Simulation summary

crystal & symmetry & case & method & remark & total magnetic moment per atom [Bohr magnetons per atom] & expt. \\
\hline
VMnFeGa & P$\bar{4}$3m & - & r²SCAN & doubtful: the run may have ended in a false, metastable or unconverged electronic or spin state & 1.1 & VMnFeGa (alloy, disordered L2_1-type Heusler, Fe/Mn mixed 50:50, Fm-3m): saturation moment per atom = 0.23 μB (5 K, isothermal magnetization) \\
Gd4SnPTe2 & Imma & C2/m order with 46% unlike pairs & GGA-PBEsol & - & 3.5 & - \\
Fe2Pd3Pt2Ni & Amm2 & - & GGA-PBEsol & - & 1.0 & - \\
Fe$_{2}$Pd$_{8}$Ga & C2/m & - & BEEF-vdW & - & 0.7 & - \\
ludlockite PbFe$_{4}$As$_{10}$O$_{22}$ & - & - & r²SCAN & not the ground state & 0.5 & - \\
corundum-type V2O3 & R-3c & -1% biaxial strain in the (11-20) plane & MS-B86bl & - & 0.8 & - \\
CaCrCoC2 & I-4m2 & - & r²SCAN & - & 0.3 & - \\
CrRh$_{2}$S$_{4}$ & Fd$\bar{3}$m & - & MS2 & - & 0.0 & - \\